DFT results

[PET-OMat-S (machine-learned potential)] TiFeNiGa (space group F-43m, no. 216) (remark: not the ground state): shear modulus (Hill average) = 46.33 GPa, Young's modulus (Hill average) = 127.3 GPa, elastic constant C11 = 183.8 GPa, elastic constant C12 = 159.8 GPa, elastic constant C44 = 103.9 GPa, Poisson's ratio (Hill average) = 0.374
[SevenNet-0 (machine-learned potential)] Ca5Au4In (space group P4/mmm, no. 123): shear modulus (Hill average) = 15.60 GPa, Young's modulus (Hill average) = 42.01 GPa, elastic constant C11 = 65.74 GPa, elastic constant C12 = 35.57 GPa, elastic constant C13 = 37.33 GPa, elastic constant C33 = 59.05 GPa
[PET-OMAD-S (machine-learned potential)] V2Ta3Nb2C7 (space group R3m): shear modulus (Hill average) = 162.5 GPa, Young's modulus (Hill average) = 411.2 GPa, elastic constant C11 = 501.4 GPa, elastic constant C12 = 172.1 GPa, elastic constant C13 = 208.5 GPa, elastic constant C33 = 448.6 GPa
[PET-MAD-S 1.6 (machine-learned potential)] VPd2Au (space group R-3m): shear modulus (Hill average) = 40.17 GPa, Young's modulus (Hill average) = 110.8 GPa, elastic constant C11 = 212.0 GPa, elastic constant C12 = 139.1 GPa, elastic constant C13 = 108.8 GPa, elastic constant C33 = 233.1 GPa
[HSE06] CaMn2NbO6 (space group P1): shear modulus (Hill average) = 57.44 GPa, Young's modulus (Hill average) = 151.6 GPa, largest spin moment on one atom = 4.334 μB, Poisson's ratio (Hill average) = 0.320, longitudinal speed of sound in a polycrystal = 6.771 km/s, transverse speed of sound in a polycrystal = 3.487 km/s
[MACE-MPA-0 (machine-learned potential)] Mn3Co4Ga (space group I4/mmm): shear modulus (Hill average) = 100.8 GPa, Young's modulus (Hill average) = 255.2 GPa, highest zone-centre vibration of the computed cell = 290.1 cm⁻¹, energy relative to the P4/mmm order = 14.43 meV/atom, Poisson's ratio (Hill average) = 0.266, longitudinal speed of sound in a polycrystal = 6.226 km/s
[WC] Ag2LiSbS4 (space group I-42m, no. 121): shear modulus (Hill average) = 9.71 GPa, Young's modulus (Hill average) = 27.17 GPa, elastic constant C11 = 47.49 GPa, elastic constant C12 = 39.14 GPa, elastic constant C13 = 44.72 GPa
[MACE-MPA-0 (machine-learned potential)] Cu2CdO4 (space group I41/a): shear modulus (Hill average) = 41.17 GPa, Young's modulus (Hill average) = 110.5 GPa, elastic constant C11 = 164.5 GPa, elastic constant C12 = 81.35 GPa, elastic constant C13 = 86.37 GPa, elastic constant C33 = 229.1 GPa
[SevenNet-0 (machine-learned potential)] Hf6ZnBi2 (space group P-62m, no. 189): shear modulus (Hill average) = 20.50 GPa, Young's modulus (Hill average) = 57.56 GPa, elastic constant C11 = 126.4 GPa, elastic constant C12 = 84.72 GPa, elastic constant C13 = 92.28 GPa, elastic constant C33 = 106.6 GPa
[MACE-MPA-0 (machine-learned potential)] Ca2RuNbO6 (space group C2/m, no. 12): shear modulus (Hill average) = 55.18 GPa, Young's modulus (Hill average) = 149.1 GPa, Poisson's ratio (Hill average) = 0.351, longitudinal speed of sound in a polycrystal = 6.939 km/s, transverse speed of sound in a polycrystal = 3.322 km/s, elastic Debye temperature = 481.9 K
[PET-MAD-S 1.6 (machine-learned potential)] Sc3As2Te (space group P-3m1): shear modulus (Hill average) = 49.39 GPa, Young's modulus (Hill average) = 121.8 GPa, elastic constant C11 = 140.9 GPa, elastic constant C12 = 38.54 GPa, elastic constant C13 = 49.33 GPa, elastic constant C33 = 126.8 GPa
[PET-MAD-S 1.6 (machine-learned potential)] La2Pt2Pd4B (space group I4/mmm): shear modulus (Hill average) = 15.47 GPa, Young's modulus (Hill average) = 44.64 GPa, elastic constant C11 = 156.3 GPa, elastic constant C12 = 139.2 GPa, elastic constant C13 = 102.6 GPa, elastic constant C33 = 173.6 GPa
[AM05] SrO (space group P63/mmc): shear modulus (Hill average) = 26.01 GPa, Young's modulus (Hill average) = 69.67 GPa, energy relative to the rocksalt structure = 55.02 meV/atom, transverse speed of sound in a polycrystal = 2.466 km/s, elastic Debye temperature = 303.1 K [measured: SrO (Fm-3m): shear modulus = 58.7 GPa; SrO (cubic, Fm-3m): Young's modulus = 143 GPa (polycrystal, 293 K, isotropic average from single-crystal data); SrO (rock salt, Fm-3m): transverse speed of sound = 3.43 km/s (polycrystal), Debye temperature = 438.1 K (298 K, from elastic constants, Hill average of single-crystal elastic constants, ultrasonic pulse)]
[PET-OMat-S (machine-learned potential)] Ru2AgNiAl4 (space group P4mm, no. 99): shear modulus (Hill average) = 65.09 GPa, Young's modulus (Hill average) = 169.2 GPa, elastic constant C11 = 234.9 GPa, elastic constant C12 = 104.1 GPa, elastic constant C13 = 116.8 GPa, elastic constant C33 = 149.8 GPa
[PBEsol] HgSbP (space group R3m, no. 160): shear modulus (Hill average) = 8.07 GPa, Young's modulus (Hill average) = 21.98 GPa, elastic constant C11 = 59.16 GPa, elastic constant C12 = 30.96 GPa, elastic constant C13 = 18.67 GPa, elastic constant C33 = 22.52 GPa
[r2SCAN+D3(BJ)] ScSiS3 (space group P-31m, no. 162): shear modulus (Hill average) = 21.08 GPa, Young's modulus (Hill average) = 52.58 GPa, elastic constant C11 = 126.1 GPa, elastic constant C12 = 29.67 GPa, elastic constant C13 = 8.05 GPa